Simulation summary

trigonal Na2ReI6 (P-31m) / r2SCAN+rVV10 (remark: not the ground state) / volume per atom 37.4 A^3/atom
tetragonal ordered BeSn0.5Si0.5P2(100) (I-4), d_slab = 13.1 Å / hybrid DFT (HSE06) / electron affinity (EA) 4.96 eV
MgZrPdZn (F-43m), (110) surface, 9.2 Å film / hybrid DFT (HSE06) / vacuum work function 3.93 eV
Zr10Ga3Bi3 (P-62m), neutral Zr vacancy (next to 2 Bi, 3 Ga and 10 Zr), 32-atom cell, from the pure elements / hybrid DFT (HSE06) (remark: doubtful: it includes the strain energy of another functional's geometry) / formation energy E_f 3.33 eV
orthorhombic GeSi8C3 (Pmm2) / DFT-PBEsol / density of states within about 0.4 eV of the Fermi energy 0.153 states/eV per atom
rocksalt hafnium mononitride (Fm-3m), Hf-site Lu, 1/27 substitution / optPBE-vdW / density of states within about 0.4 eV of the Fermi energy 0.286 states/eV per atom
monoclinic Ni3Cu7 (C2/m) / hybrid DFT (HSE06) (remark: doubtful: it includes the strain energy of another functional's geometry) / formation enthalpy 0.09 eV atom⁻¹
orthorhombic AgHS (Aem2), nanosheet, 2 monolayers / HSE06+D3 / electron affinity (EA) 2.69 eV
Hf4Ni2AsP (P-1) / DFT (r2SCAN) / formation enthalpy -0.95 eV atom⁻¹
pyrochlore calcium pyroniobate, Nb-site Ba, 1/8 substitution / DFT (LDA) (remark: doubtful: it includes the strain energy of another functional's geometry) / energy of substitution 7.72 eV
orthorhombic Mg2Pb3Se3S2 (Imm2) / DFT-PBEsol / hole effective mass (harmonic mean over directions) 0.292 m_0 / 50th-percentile optical transition energy 3.178 eV
MgCu2SnSe4 (Pmn21), Zn substituting for Cu, 1 in 8 / PET-OMAD-S (machine-learned potential) / energy of substitution -0.51 eV
rhombohedral As10Te3 (R-3m) / DFT (LDA) / density of states within about 0.4 eV of the Fermi energy 0.174 states/eV per atom
tetragonal Sc2HfRu3(101) (P4/mmm), d_slab = 12.1 Å / MACE-MPA-0 (machine-learned potential) / γ_surf 2.27 J/m2
enargite Cu3AsS4, S-site Sb (site 2 of 3), 1/16 substitution / hybrid DFT (HSE06) / theoretical largest eigenvalue gap in the neighborhood of the Fermi level 0.391 eV / theoretical energy separation between the highest filled and lowest empty states 0.000 eV [expt.: undoped Cu3AsS4 (Pmn21): band gap = 1.24 eV]
Co2WSiGe (Cmcm) / r2SCAN+rVV10 / theoretical band gap 0.00 eV